Fe₆Al₅Ge [Cmmm]; PBEsol+DMFT; long-time d-shell moment in the paramagnet (maximum over sites) 0.562 μB; largest instantaneous d-shell magnetic moment 1.729 μB; mass enhancement m*/m 1.606
BeMg₃S₄ [I4̄2m]; hybrid DFT (HSE06); calculated band gap E_g 4.54 eV
Mg₂CoCu₃O₆ [Pm], collinear up-up-down state; hybrid DFT (HSE06) (remark: doubtful: the run may have ended in a false, metastable or unconverged electronic or spin state); calculated band gap E_g 0.51 eV
Ti₄Co₈Sn₃Si [R3̄m]; DFT (PBEsol); N(E) within ~0.4 eV of E_F 0.597 states/eV per atom; maximum spin magnetic moment on a single atom 1.032 μB
isoferroplatinum (FePt₃); DFT (r2SCAN) (remark: not the ground state); net magnetization 1.25 μ_B/atom; vs measured: Fe0.25Pt0.75 (alloy, Fm-3m): saturation moment per atom = 0.94 μB (4.2 K, magnetization)
Fe4CoNi2 [Fmm2], +3% biaxial strain in the (001) plane; DFT (PBEsol); net magnetization 1.87 μ_B/atom
In₂GaS [Cmcm], biaxial ε_∥ = -3%, (010) plane; DFT (r2SCAN); volume 21.8 Å³/atom
Ba4Hg2AsP3 [P1], Cm order with 44% unlike pairs; hybrid DFT (HSE06); volume 31.0 Å³/atom
PbHgS2 [P3m1]; DFT (r2SCAN); polycrystalline shear modulus in the Voigt-Reuss-Hill approximation 13.91 GPa; isotropic Young's modulus in the Voigt–Reuss–Hill (VRH) scheme 38.12 GPa; elastic stiffness constant C11 76.91 GPa; elastic stiffness constant C12 33.84 GPa; elastic stiffness constant C13 35.38 GPa
WRu₅ [P6̄2m]; MACE-MPA-0 (machine-learned potential); volume 14.4 Å³/atom
delafossite silver gallium oxide [R3̄m]; DFT (r2SCAN); bulk modulus B_0 161 GPa; vs measured: bulk modulus = 172 GPa (delafossite, powder, high-pressure X-ray diffraction)
C24H12Br6 [P-1]; rVV10; calculated density 2.236 g/cm^3; mean nearest-neighbour distance 1.309 angstrom; length of lattice vector a 10.48 angstrom; lattice parameter b 10.92 angstrom; c-axis length 11.19 angstrom; mean first-shell distance at the Br site 2.013 angstrom
Ta₂CoB₂ [Immm]; PET-OMat-S (machine-learned potential); lowest zone-center optical phonon frequency (negative if imaginary) 160.8 1/cm
KCu4S3 [P4/mmm]; HSE03; volume 17.8 Å³/atom
ordered Sn₀.₄₅Ge₀.₁₅Si₀.₄ [C2]; DFT (r2SCAN); volume 26.8 Å³/atom
CsH₃Cd₂S₂O₁₀ [C2/m], in the unit cell of CsH₃Cu₂S₂O₁₀; DFT (r2SCAN); θ_D from elastic constants 300.2 K
TaTi₃P₂ [I4mm]; DFT (r2SCAN); polycrystalline shear modulus in the Voigt-Reuss-Hill approximation 97.01 GPa; isotropic Young's modulus in the Voigt–Reuss–Hill (VRH) scheme 246.9 GPa; elastic stiffness constant C11 260.8 GPa; elastic stiffness constant C12 144.0 GPa; elastic stiffness constant C13 113.4 GPa; elastic stiffness constant C33 374.5 GPa
Tl₂RbAsF₆ [Fm3̄m]; HSEsol; calculated band gap E_g 3.50 eV
H8Ni3P2O12 [P21/c]; DFT (r2SCAN); net magnetization 0.24 μ_B/atom
TiO₃ [Cmcm]; DFT (LDA); volume 9.8 Å³/atom
Cr₅NiS₈ [P2/m]; DFT (PBEsol); formation energy -0.66 eV per atom
Ta4Ga3Al [Pmm2]; HISS+SOC; N(E) within ~0.2 eV of E_F 0.142 states/eV per atom
MnFe₂Pt₂Ni₅ [P4mm], -1.2% axial strain in the [001] direction; DFT (PBEsol); volume 11.8 Å³/atom
BaSr₂Hg₄ [Immm], biaxial ε_∥ = -3%, (001) plane; DFT (PBEsol); volume 30.6 Å³/atom
MnAl₂ [P4/mmm]; DFT (r2SCAN); net magnetization 0.61 μ_B/atom
Co₂AuSn [P4/mmm], biaxial ε_∥ = +2%, (100) plane; LDA (VWN); net magnetization 0.30 μ_B/atom
In2Al2NAs3 [P3m1]; SevenNet-l3i5 (machine-learned potential); volume 22.8 Å³/atom
Mn3Fe3Co2Ni2 [P4mm], -2.25% biaxial strain in the (001) plane, other dimensions held; DFT (PBEsol) (remark: doubtful); net magnetization 0.65 μ_B/atom
V₂Ru [I4/mmm]; DFT (LDA); θ_D from elastic constants 522.1 K
K2ZnCl4 [C2/m]; hybrid DFT (HSE06) (remark: doubtful: it includes the strain energy of another functional's geometry); formation energy -1.67 eV per atom
ordered Mg₀.₅Zn₀.₅Se [R3m]; DFT (PBEsol) (remark: without LO-TO splitting); highest phonon wavenumber at q = 0 (without LO–TO splitting) 323 1/cm
GaAlB₂P₄ [P3m1]; TASK; hole eff. mass (directional harmonic avg.) 0.378 mₑ